Formula	Space group	System	Theory	Remark	Result	measured
Hg3B2O6	R-3c	-	LDA	doubtful: it relaxed to a cell whose proportions differ from the given one's by over 8%	cell volume per atom 12.3 Å³ per atom	volume 13.55 Å³/atom (293 K, diffraction)
BiSb3SeTe5	-	neutral Te vacancy defect (site 2 of 5) in a sheet, calculated in a cell of 20 atoms	PBEsol	doubtful	EA 4.40 eV	-
(110)-oriented ScVAl2 surface	Pmmm	4.6 Å thick	RPBE	doubtful: it includes the strain energy of another functional's geometry	specific surface energy 1.20 J/m^2	-
(010)-oriented ordered Zr0.5Ti0.5Si2 surface	P21/m	3.6 Å thick	PBE	-	work function Φ 4.27 eV	-
RuCoSi2	-	thin film exposing the (100) face, approx. thickness 9 Å, Pt instead of the outermost Ru	LDA	-	mean density of states in a window of roughly ±0.2 eV centred on EF 0.837 states/eV per atom; maximum site-projected spin moment 0.004 μB	-
Sn3S2Se	P-3m1	neutral interstitial Se, calculated in a cell of 24 atoms	r2SCAN	-	computed E_gap (HOMO-LUMO) 0.000 eV	-
(110)-oriented Ni2ZnCu surface	Fm-3m	6.0 Å thick	PBE	-	computed bandgap energy 0.00 eV	-
(11-20)-oriented Nb2CSb MAX phase surface	P63/mmc	6.6 Å thick	r2SCAN	-	specific surface energy 1.88 J/m^2	-
ordered Ba0.5Sr0.5ZrO3	P4/mmm	-	SevenNet-0 (machine-learned potential)	-	cell volume per atom 15.1 Å³ per atom	-
CePrH6	P4/mmm	-	PBE	-	lattice parameter along the a axis 3.828 angstrom; c-axis lattice parameter 5.403 angstrom; theoretical density 6.021 g/cm³; mean NN distance 2.337 angstrom; mean bond length at the Ce site for 8-fold coordination 2.331 angstrom	-
tetradymite-type Sb2SeTe2	-	neutral Se antisite on the Sb site, in-plane strain: +2% biaxial, plane: (0001), cell size: 35 atoms, μi = μi(pure element)	PET-OMAD-S+D3(BJ) (machine-learned potential)	-	formation energy E_f 0.94 eV	-
Na5Cl4Br	R-3m	neutral H interstitial, 30-atom cell	optB88-vdW	-	cell spin magnetic moment 1 μB; maximum site-projected spin moment 0.307 μB	-
(11-20)-oriented Ga2NAs surface	R3m	3.6 Å thick	PET-MAD-S 1.6 (machine-learned potential)	-	specific surface energy 0.22 J/m^2	-
C14 Mg2Y	P63/mmc	(10-10) surface, 5.2 Å film	PBE	-	work function Φ 3.30 eV	-
(001)-oriented orthorhombic SrCuO2 surface	-	4.0 Å thick	PBEsol	-	EA 3.92 eV	-
(001)-oriented Li2MnCoAs2 surface	P-4m2	18.7 Å thick	LDA	doubtful	mean density of states in a window of roughly ±0.2 eV centred on EF 0.721 states/eV per atom; spin polarisation of the electronic states near the Fermi level -42.31 %; maximum site-projected spin moment 1.817 μB	-
AgP2	P21/c	Ge replacing P (5-fold site), on 1 of 16 sublattice sites	PBEsol	-	energy of substitution 0.51 eV	-
(100)-oriented IrSbS surface	Pmn21	5.8 Å thick	revPBE	-	work function Φ 4.61 eV	-
BiTeI	P63mc	ultrathin sheet, 1-layer	PBE+D3(BJ)	-	me* 0.19 m_0	-
ZnO	F-43m	(110) surface, 9.7 Å film	r2SCAN	-	ionization potential (IP) 6.20 eV	ZnO (P63mc): ionisation energy 8 eV (approximate)
ZrSiC2	R3m	As replacing C (next to 1 Si), at a (0001) biaxial strain of +3.6% (ordered structure's axes), site fraction 1/14	PBE	doubtful: it includes the strain energy of another functional's geometry	energy of substitution 1.70 eV	-
(10-10)-oriented In3AsSb2 surface	P-3m1	7.1 Å thick	r2SCAN	doubtful: it includes the strain energy of another functional's geometry	specific surface energy 0.41 J/m^2	-
W3GeSi5	Fmm2	neutral W vacancy defect (next to 3 Ge and 7 Si), 27 atoms per supercell, pure elements as reference	PET-MAD-S 1.6 (machine-learned potential)	-	formation energy E_f 2.72 eV	-
(11-20)-oriented TiMoC surface	P3m1	6.0 Å thick	LDA	doubtful: it includes the strain energy of another functional's geometry	specific surface energy 3.45 J/m^2	-
ordered Ge0.375Si0.625	P3m1	-	PBEsol	-	lattice parameter along the a axis 3.894 angstrom; c-axis lattice parameter 12.84 angstrom	-
ordered Cd0.5Zn0.5Te	P-4m2	neutral Zn antisite on the Te site, calculated in a cell of 32 atoms	HSE06	doubtful	computed max. energy gap near EF 0.967 eV; computed E_gap (HOMO-LUMO) 0.967 eV	-
CsLaNF	R3m	-	RPBE	-	cell volume per atom 24.2 Å³ per atom	-
TaMoSe4	Cm	neutral Se vacancy defect (site 1 of 4), calculated in a cell of 36 atoms	r2SCAN	-	mean density of states in a window of roughly ±0.4 eV centred on EF 0.407 states/eV per atom	-
PbSi5Ge6	P3m1	Ga replacing Si (site 3 of 5), 20% Ga substitution	WC	-	mean density of states in a window of roughly ±0.4 eV centred on EF 0.168 states/eV per atom	-
fcc In	-	-	PBE	-	cell volume per atom 27.7 Å³ per atom	In (I4/mmm): volume 25.49 Å³/atom (diffraction)
MgZn2O3	P3m1	Li replacing Mg (site 1 of 2), on 1 of 6 sublattice sites	r2SCAN	doubtful	cell spin magnetic moment 0.300 μB; maximum site-projected spin moment 0.030 μB	-
ordered Ga0.5Al0.5Sb	Cm	-	PET-MAD-S 1.6 (machine-learned potential)	doubtful: the cell is unstable against strain in DFT	bulk modulus 31 GPa	-